Computed values

Q: What does PBE+D3 give for monoclinic CuF2 (remark: not the ground state)?
A: The highest spin moment of any atom is 0.730 μ_B.
Experimentally, CuF2 (P21/c) has an ordered moment of 0.75 μB (for Cu, at 1.9 K, by neutron diffraction, on a powder).

Q: What does r2SCAN+D3(BJ) give for HgZnS2 (P63mc, hexagonal)?
A: The calculated minimum direct band gap is 0.900 eV.

Q: What does r2SCAN give for InAgO (Cmme, orthorhombic) (remark: doubtful: it includes the strain energy of another functional's geometry)?
A: The formation energy per atom is -0.37 eV atom⁻¹.

Q: What does SevenNet-l3i5+D3(BJ) (machine-learned potential) give for wurtzite AlAs (P63mc) (-3% biaxial strain in the (10-10) plane, other dimensions held)?
A: The energy relative to the unstrained structure is 23.47 meV atom⁻¹ and the ⟨σ_∥⟩ (tension positive) is -5.887 GPa.

Task: estimate the PBE result for Ga3AlNAs3 (Cm).
Answer: average nearest-neighbor distance at the 4-coordinate N site 2.091 Å

Q: What does RPBE give for zinc-blende InP (F-43m, cubic) ([111] axis strained by +2%, remaining dimensions unchanged)?
A: The conduction-band effective mass is 0.03 m₀.
Experiment gives unstrained InP (F-43m) an electron mass of 0.077 m_e (at Γ).

Task: estimate the PBEsol result for Na2ZnPbO4 (I-4m2) (at 3 GPa).
Answer: V/N 11.6 Å3/atom

Q: What does GW (G0W0@PBE) give for ZnO (F-43m)?
A: The calculated minimum direct band gap is 1.741 eV.
In experiments on ZnO (F-43m), the band gap is 3.27 eV (zinc blende).

Q: What does optB88-vdW give for SnPbZrTiO6 (Imm2) (+2.4% biaxial strain in the (001) plane) (remark: doubtful)?
A: The conduction-band effective mass is 0.98 m₀.

Q: What does PBE give for TiTa2Nb2Ru5 (P4/mmm, tetragonal) (at a pressure of 7.5 GPa)?
A: The V/N is 15.3 Å3/atom.

Q: What does LDA give for Sc2O2Se (I-4m2, tetragonal)?
A: The conduction-band effective mass is 0.21 m₀.

Task: estimate the Stillinger-Weber (force field) result for a sheet of MoS2 (remark: without LO-TO splitting).
Answer: ω_max(Γ) 506 cm-1

Task: estimate the PBE result for Ag2PtGa (F-43m, cubic).
Answer: V/N 16.5 Å3/atom

Task: estimate the EAM (force field) result for AlWMo2 (P2/m, monoclinic) (biaxially strained by +0.8% in the (100) plane).
Answer: V/N 16.5 Å3/atom

Task: estimate the PBE result for Zr2O3S (Pmm2, orthorhombic) (biaxially strained by +2% in the (001) plane).
Answer: d_max from S to its first coordination shell 2.776 Å and perpendicular strain ε_⊥ along the (001) normal -2.616 %

Task: estimate the PBE+SOC result for a two-dimensional crystal of HfSe2 (biaxial in-plane strain ε = +1%).
Answer: valence band maximum below the vacuum level 5.33 eV

Q: What does PBE+U give for NaFeF4 (P21/c)?
A: The magnetic moment is 0.00 μB/atom.

Task: estimate the PET-MAD-S 1.6+D3(BJ) (machine-learned potential) result for wurtzite InN (P63mc).
Answer: lowest zone-centre optic mode frequency (negative when imaginary) 87.12 cm-1

Q: What does r2SCAN give for FeNiO2 (P4/mmm, tetragonal)?
A: The calculated E_gap is 0.00 eV.

Task: estimate the PBEsol result for KCaCO3F (P-6m2) (remark: doubtful).
Answer: reciprocal of the direction-averaged inverse hole effective mass 1.308 m₀

Task: estimate the PBEsol result for Zr2Ta3N5 (R-3m, rhombohedral) (at a pressure of 20 GPa).
Answer: V/N 10.4 Å3/atom

Q: What does PET-MAD-S 1.6+D3(BJ) (machine-learned potential) give for Bi3SbSe6 (R3m, rhombohedral)?
A: The G_H is 19.84 GPa, the Hill-averaged Young's modulus is 50.12 GPa, the elastic stiffness coefficient c11 is 73.43 GPa, the elastic stiffness coefficient c12 is 22.06 GPa, the elastic stiffness coefficient c13 is 22.54 GPa and the elastic stiffness coefficient c33 is 44.90 GPa.

Task: estimate the PET-MAD-S 1.6 (machine-learned potential) result for TaNb2C3 (P-3m1, trigonal).
Answer: B_0 238 GPa

Q: What does SevenNet-0 (machine-learned potential) give for half-Heusler YPdBi (F-43m)?
A: The lowest zone-centre optic mode frequency (negative when imaginary) is 116.6 cm-1.